DFT results

At the DFT (PBEsol) level, a (110)-oriented film of iron platinum (about 11 Å thick ({100} on the underlying cubic axes), with Ni for the outermost Fe) shows a magnetization M of 1.26 μB/atom.
According to DFT (PBEsol), a neutral Zr-on-Co antisite in Co2ZrSi2 (space group I4/mmm) (25-atom cell, from the pure elements) has a formation energy of 2.94 eV.
At the DFT (PBE) level, AlBiV (space group P3112, no. 151) shows a unit-cell parameter a of 5.195 Å, a lattice constant c of 7.244 Å, a mass per unit volume of 8.441 g/cm³, a mean nearest-neighbour (NN) spacing of 2.824 Å and an average distance between Bi and its 14 nearest neighbours of 3.118 Å.
According to DFT (PBEsol), GaPt2Sb(100) surface (space group Pmn21, no. 31) (5.7 Å film) has a mean nearest-neighbour (NN) spacing of 2.528 Å, a separation of the film's two opposite outermost atomic planes of 4.194 Å and a shortest interatomic distance d_min of 2.468 Å.
At the RPBE level, a (010) film of WMoSi4 (about 8 Å thick ({001} on the underlying tetragonal axes), with Ge for the outermost Si) (remark: doubtful) shows a DOS within ~0.2 eV of E_F of 0.531 states/eV per atom.
In the lab, bulk In2S3 (I41/amd) shows a band gap of 2.12 eV (powder, optical characterisation). According to PBE0@PBE, corundum-type indium(III) sulfide(10-11) surface (8.2 Å film) has a calculated bandgap energy of 2.86 eV.
According to r2SCAN meta-GGA, Ge2NiPt (space group P21/c, no. 14) has a DOS within ~0.4 eV of E_F of 0.273 states/eV per atom.
At the r2SCAN meta-GGA level, Mg3O5Zn2(001) surface (space group Immm, no. 71) (15.1 Å film) shows an ionization energy of 5.94 eV.
At the DFT (PBE) level, neutral interstitial H in orthorhombic BTO (30-atom cell, from the pure elements) (remark: doubtful: it includes the strain energy of another functional's geometry) shows a formation energy of 1.18 eV.
At the DFT (PBEsol) level, molybdenum diphosphide (space group C2/m, no. 12) shows a heat of formation of -0.62 eV per atom.
Experimentally, In2O3 (Ia-3) has an ionisation energy of 8.15 eV. At the PBE0@PBE level, the (0001) surface of corundum-type In2O3 (space group R-3c) (9.8 Å film) shows an ionization energy of 8.01 eV.
At the DFT (PBE) level, CrVO3 (space group R32) shows a largest on-site spin moment of 2.186 μB.
At the PBE+D3(BJ) level, a sheet of Cd2In2O5 (space group P-3m1) (1 layer) shows an energy of cleavage of 0.39 J m-2.
At the PW91 level, the (010) surface of InAlGa2S6 (space group Cm) (3.7 Å film) (remark: doubtful: it includes the strain energy of another functional's geometry) shows a surface energy γ of 0.37 J m-2.
According to rev-vdW-DF2, Hf2S2SeTe (space group Pm, no. 6) has a calculated bandgap energy of 0.00 eV.
According to r2SCAN meta-GGA, CdPbSnTe3 (space group P3m1, no. 156) has a DOS within ~0.4 eV of E_F of 0.107 states/eV per atom.